We ran PET-OMAD-S (machine-learned potential) on zinc-blende Si0.5Ge0.5 and found that its arithmetic mean of the Voigt and Reuss shear moduli is 46.46 GPa, its Young's modulus (Voigt–Reuss–Hill average) is 116.0 GPa and its relative energy vs. the R-3m polymorph is -3.17 meV per atom.
When PbAlAsSe (space group P4/mmm, tetragonal) is calculated with PET-OMat-S (machine-learned potential), the formation energy per atom is -0.2 eV atom⁻¹.
When MgTiGeO5 (space group Amm2, orthorhombic) is calculated with DFT (PBEsol), the formation energy per atom is -2.5 eV atom⁻¹.
We ran DFT (PBEsol) on a sheet of WSeTe (remark: doubtful) and found that its electron affinity (EA) is 3.9 eV.
When ordered PbZr0.5Ti0.5O3 (space group Amm2, orthorhombic) (uniaxial [100] strain of -2%) is calculated with DFT (PBEsol), the distance from lead to the furthest atom in its first coordination sphere is 2.957 Å and the avg. transverse strain εT is 0.998 %.
When ordered In0.5Sc0.25Al0.25N (space group R3m, rhombohedral) is calculated with DFT (PBEsol) (remark: doubtful), the directional harmonic mean hole mass ⟨1/mh*⟩⁻¹ is 0.604 m₀.
We ran WC on ZrTi2N3 (space group Immm, orthorhombic) (-3% (001) biaxial strain) and found that its calculated energy band gap is 0.0 eV.
We ran SevenNet-0+D3(BJ) (machine-learned potential) on HgO (space group F-43m) and found that its volume per atom is 18 Å³/atom. Experiment gives HgO (Imm2) a volume of 16.13 Å³/atom (diffraction).
We ran DFT (PBE) on Ba2FeNbO6 (space group Amm2, orthorhombic) (-1.5% (001) biaxial strain) and found that its a-axis length is 8.347 Å, its lattice parameter b is 5.633 Å, its cell length c is 5.761 Å, its ρ_calc is 6.368 g/cc, its mean nearest-neighbour distance is 2.153 Å and its shortest center-to-vertex distance in the Fe coordination polyhedron is 2.014 Å.
When H4NF (space group P63mc, hexagonal) is calculated with DFT-LDA, the lowest optical phonon frequency at Γ (imaginary shown as negative) is 57.73 cm-1, the average high-frequency dielectric constant is 1.843, the long-wavelength refractive index n∞ averaged over polarisation directions is 1.358 and the ne − no is 0.002. In experiments on it, the refractive index is 1.315 (solid, at 589 nm, hexagonal).
When HfSi5Ge6 (space group C2, monoclinic) is calculated with DFT (PBEsol) (remark: doubtful: the gap is so narrow that the bands may be inverted), the directional harmonic mean hole mass ⟨1/mh*⟩⁻¹ is 0.479 m₀.
We ran r2SCAN meta-GGA on Na6ZnS4 (space group P63mc, hexagonal) and found that its directional harmonic mean hole mass ⟨1/mh*⟩⁻¹ is 0.817 m₀.